Computed values

compound; symmetry; case; lab value; method; remark; result
NaTaO3; R-3; -; NaTaO3 (orthorhombic perovskite, Pnma): band gap = 4.0 eV; BLYP; -; calculated lowest direct bandgap 4.751 eV
OsP2; Pnnm; cell parameters taken from OsAs2; -; BLYP; -; calculated lowest direct bandgap 0.864 eV
GaSnIO6; P312; -; -; sX-LDA; -; calculated lowest direct bandgap 2.040 eV
BeMg3S3Se; R3m; -; -; HSE06; -; calculated lowest direct bandgap 3.709 eV
TiS3; Cmcm; +0.75% (010) biaxial strain; unstrained TiS3 (P21/m): optical gap = 1.0 eV (rounded literature value); HSE06+D3(BJ); -; "calculated lowest direct bandgap 0.962 eV; E(ε) − E(0) 0.760 meV per atom; direction-averaged in-plane stress σip (positive for tension) 1.331 GPa"
Ca3As2; P-3m1; -; -; HSE06; doubtful: it relaxed to a cell whose proportions differ from the given one's by over 8%; calculated lowest direct bandgap 2.097 eV
Ga3AlP2Sb2; Cmm2; -; -; GW (G₀W₀@HSE06); -; calculated lowest direct bandgap 1.089 eV
In4S4TeSe; Imm2; under +4.5% shear between [010] and [001]; -; rMS-RPBEl; -; calculated lowest direct bandgap 1.884 eV